{"formula": "perovskite YGaO3", "sg": "Pnma", "case": "Hf substituting for Y, 1 in 8", "xc": "HSE", "calculated maximum bandgap in the neighbourhood of the Fermi energy [eV]": 5.335, "calculated energy of the lowest unoccupied state relative to the highest occupied state [eV]": 0.000}
{"formula": "Al2BP3(100) surface", "sg": "Imm2", "case": "slab thickness = 7.2 Å", "xc": "GGA-PBEsol", "valence band maximum below the vacuum level [eV]": 5.56}
{"formula": "Sr2AgGa", "sg": "P21/m", "case": "neutral Sr vacancy (next to 4 Ag and 3 Ga), 32-atom cell, from the pure elements", "xc": "GGA-PBEsol", "formation energy E_f [eV]": 1.98}
{"formula": "Cs2PdTe2(010) surface", "sg": "Immm", "case": "slab thickness = 8.2 Å", "xc": "GGA-PBEsol", "valence band maximum below the vacuum level [eV]": 3.84}
{"formula": "B-Nb2O5", "case": "point defect H_O (next to 3 Nb), substituted fraction x = 1/20", "xc": "LDA", "cell spin magnetic moment [μB]": 0.929, "maximum atom-resolved spin moment [μB]": 0.441}
{"formula": "RbK2I3", "sg": "Immm", "case": "(010) surface, 10.7 Å film", "xc": "GGA-PBEsol", "valence band maximum below the vacuum level [eV]": 5.66}
{"formula": "YAlO3", "sg": "Pnma", "case": "point defect Ba_Y, substituted fraction x = 1/8", "xc": "optB86b-vdW", "cell spin magnetic moment [μB]": 0.973, "maximum atom-resolved spin moment [μB]": 0.145}
{"formula": "Ca2MnBr6", "sg": "C2/m", "case": "freestanding sheet, number of layers: 2", "xc": "optPBE-vdW", "EA [eV]": 4.59}
{"formula": "WAlO4", "sg": "C2/m", "case": "Se substituting for W, 1 in 6", "xc": "GGA-PBEsol", "substitution energy E_sub [eV]": 5.16}
{"formula": "In2BiTe(001) surface", "sg": "Cmcm", "case": "slab thickness = 12.3 Å", "xc": "HSEsol+SOC", "remark": "doubtful: this k-mesh is coarse for a metal", "valence band maximum below the vacuum level [eV]": 4.19}
{"formula": "TiMoAlN", "sg": "P63mc", "case": "W substituting for Mo, 1 in 8", "xc": "r²SCAN", "substitution energy E_sub [eV]": 0.41}
{"formula": "Ti8Al4C3N", "sg": "P2/m", "case": "neutral point defect V_Al (site 2 of 2), 32-atom simulation cell", "xc": "GGA-PBEsol", "near-Fermi-level density of states (DOS, window half-width ≈ 0.4 eV) [states/eV per atom]": 0.519}
{"formula": "LiTaCoAl", "sg": "F-43m", "case": "neutral Li-on-Ta antisite, 32-atom cell, from the pure elements", "xc": "r²SCAN+rVV10", "formation energy E_f [eV]": 2.11}
{"formula": "In3Ga2AlSb6", "sg": "P-4m2", "xc": "PBEsol0", "calculated maximum bandgap in the neighbourhood of the Fermi energy [eV]": 0.974, "calculated energy of the lowest unoccupied state relative to the highest occupied state [eV]": 0.974}
{"formula": "Ga5Al3N6As2", "sg": "P3m1", "case": "neutral point defect V_N (site 3 of 6), 48-atom simulation cell", "xc": "SCAN+rVV10", "near-Fermi-level density of states (DOS, window half-width ≈ 0.4 eV) [states/eV per atom]": 0.140}
{"formula": "NbAuAl(11-20) surface", "sg": "P6_3/mmc", "case": "slab thickness = 6.6 Å", "xc": "r²SCAN", "near-Fermi-level density of states (DOS, window half-width ≈ 0.2 eV) [states/eV per atom]": 0.551}
{"formula": "NbRh3", "sg": "Pm-3m", "xc": "r²SCAN", "atomic volume [A^3/atom]": 14.5, "observed": "volume 14.43 Å³/atom (diffraction)"}
{"formula": "Ni4CuAl5", "sg": "P4/mmm", "xc": "GGA-PBEsol", "atomic volume [A^3/atom]": 11.9}
{"formula": "RbLaSe2(11-20) surface", "sg": "R-3m", "case": "slab thickness = 8.8 Å", "xc": "HSEsol", "calculated minimum direct band gap [eV]": 3.027}
{"formula": "MgYSc(001) surface", "sg": "P4/nmm", "case": "slab thickness = 13.8 Å", "xc": "v2-sregTM", "calculated band gap Eg [eV]": 0.00}
{"formula": "NbSi4C5", "sg": "P3m1", "case": "neutral point defect V_Si (site 4 of 4), 70-atom simulation cell", "xc": "GFN1-xTB (tight binding)", "near-Fermi-level density of states (DOS, window half-width ≈ 0.4 eV) [states/eV per atom]": 0.429}
{"formula": "Ba2SiO2S2(010) surface", "sg": "P2_1/m", "case": "slab thickness = 9.1 Å", "xc": "r²SCAN", "surface energy [J/m^2]": 0.53}
{"formula": "CoCu2Al8", "sg": "C2/m", "xc": "HSE", "near-Fermi-level density of states (DOS, window half-width ≈ 0.4 eV) [states/eV per atom]": 0.244}
{"formula": "Ga4BP5(11-20) surface", "sg": "R3m", "case": "slab thickness = 5.6 Å", "xc": "r²SCAN", "surface energy [J/m^2]": 0.80}